DFT results

| crystal | symmetry | system | experimental value | functional | remark | result |
|---|---|---|---|---|---|---|
| dicesium trisulfide (Cs2S3) | Cmc21 | - | volume 34.21 Å³/atom (diffraction) | PET-MAD-S 1.6 (machine-learned potential) | - | volume 35 Å³/atom |
| BiSbSeTe2 | R3m | external pressure of 3 GPa | - | GW (G0W0 from PBE) | doubtful: the gap is so narrow that the bands may be crossed or inverted | calculated smallest direct gap 0.096 eV |
| V2Te3 | R-3 | - | - | r2SCAN meta-GGA | - | density of states within about 0.2 eV of the Fermi level 0.808 states/eV per atom; spin polarisation near the Fermi level 91.64 %; largest spin moment on one atom 2.203 μB |
| ordered Hf0.75Ti0.25N | I4/mmm | +2.4% (001) biaxial strain, out-of-plane dimension fixed | - | PET-MAD-S 1.6 (machine-learned potential) | - | energy relative to the unstrained cell 22.55 meV/atom; mean in-plane stress, positive in tension 12.56 GPa |
| aluminum antimonide (AlSb) | R-3m | - | AlSb (F-43m): volume 28.86 Å³/atom (diffraction) | DFT (PBEsol) | - | volume 22 Å³/atom |
| B2 GaNi | - | - | - | r2SCAN meta-GGA | - | density of states within about 0.2 eV of the Fermi level 0.407 states/eV per atom; mean Fermi velocity 7.646 10⁵ m/s; shear modulus (Hill average) 48.55 GPa; Young's modulus (Hill average) 133.4 GPa; elastic constant C11 196.4 GPa; elastic constant C12 165.4 GPa |
| SrZrN2 | P4/nmm | at 20 GPa | - | SevenNet-l3i5 (machine-learned potential) | - | volume 15 Å³/atom |
| AuBi2Sn2 | C222 | - | - | DFT (PBEsol) | - | volume 27 Å³/atom |
| ordered Hf0.25Zr0.75O2 | Amm2 | - | - | DFT (PBE) | - | calculated smallest direct gap 4.287 eV |
| Fe8Hf3Ta | P3m1 | - | Fe8Hf3Ta (P63/mmc): ordered moment 1.02 μB (for Fe, 2 K, neutron powder diffraction) | SCAN | - | density of states within about 0.4 eV of the Fermi level 0.630 states/eV per atom; spin polarisation near the Fermi level -6.76 %; largest spin moment on one atom 2.394 μB |
| CsCl-type AlSc | - | +2.4% (001) biaxial strain | - | r2SCAN meta-GGA | - | volume 19 Å³/atom |
| As3HfSeZr | P4mm | - | - | PET-OMat-S (machine-learned potential) | - | volume 20 Å³/atom |
| HfMoN2 | P-6m2 | - | - | optB88-vdW | without LO-TO splitting | highest zone-center phonon 511 cm-1 |
| AlGaNP | P3m1 | -0.8% (0001) biaxial strain | - | DFT (PBE) | - | lowest optical phonon at the zone centre (negative if imaginary) 75.05 cm⁻¹ |
| GaLi2Pt | F-43m | - | - | DFT (PBE) | - | density of states within about 0.2 eV of the Fermi level 0.345 states/eV per atom; mean Fermi velocity 8.503 10⁵ m/s |
| MoO9W2 | Cmmm | - | - | DFT (PBEsol) | - | volume 15 Å³/atom |
| CeIr5 | P6/mmm | - | - | DFT-LDA | - | density of states within about 0.2 eV of the Fermi level 1.272 states/eV per atom |
| SSeW | P-6m2 | - | - | PET-OMat-S+D3(BJ) (machine-learned potential) | - | volume 19 Å³/atom |
| MoN2V | P3m1 | ordered P3m1 structure with 12% unlike-atom pairs | - | PET-MAD-S 1.6 (machine-learned potential) | - | volume 9 Å³/atom |
| HfN6Zr5 | Cm | - | - | PET-MAD-S 1.6 (machine-learned potential) | - | shear modulus (Hill average) 168.2 GPa; Young's modulus (Hill average) 408.8 GPa |
| ScCu2 | I4/mmm | at 5 GPa | ScCu2 (I4/mmm) at ambient pressure: melting point 1263 K | DFT (PBEsol) | - | density of states within about 0.2 eV of the Fermi level 0.378 states/eV per atom; mean Fermi velocity 5.069 10⁵ m/s; melting point 1247 K |
| ordered AlAs0.5Sb0.5 | F-43m | - | - | r²SCAN+D3(BJ) | - | calculated band gap 0.9 eV |
| CuRu2 | Fm-3m | - | - | PET-OMat-S (machine-learned potential) | - | volume 15 Å³/atom |
| BiGeInTe4 | - | sheet | - | DFT (PBE) | - | density of states within about 0.2 eV of the Fermi level 0.295 states/eV per atom |
| As2Ba2Mn3O2 | I-4m2 | -1% [110] uniaxial strain | - | revPBE | - | density of states within about 0.2 eV of the Fermi level 0.343 states/eV per atom; largest spin moment on one atom 4.022 μB |
| B5N4P | R3m | -1.5% (0001) biaxial strain | - | DFT (PBE) | - | lattice constant a 2.641 Å; lattice constant c 34.01 Å; density 3.421 g/cm³; mean distance to the nearest neighbour 1.595 Å; shortest distance from N to its first shell of neighbours 1.543 Å; longest distance from N to its first shell of neighbours 1.610 Å |
| As2In6PSb3 | P3m1 | - | - | DFT (PBEsol) | - | bulk modulus 49 GPa |
| orthorhombic Ca2Si | Pnma | - | - | DFT (PBEsol) | - | volume 27 Å³/atom |
| γ′-Fe4C | Pm-3m | - | - | DFT (PBE) | - | magnetic moment 1.6 μB/atom |
| ordered BaZr0.5Ti0.5O3 | Amm2 | -1.5% (001) biaxial strain | unstrained BaZr0.5Ti0.5O3 (alloy, Pm-3m): band gap 3.3 eV (diffuse reflectance) | GLLB-SC | - | calculated band gap 5.2 eV |
| germania (GeO2) | C2/c | - | - | optB88-vdW | - | electron effective mass 0.45 m_e |
| MgPb2S2Se | Immm | -1.2% (001) biaxial strain | - | DFT (PBE) | - | lowest optical phonon at the zone centre (negative if imaginary) 52.91 cm⁻¹ |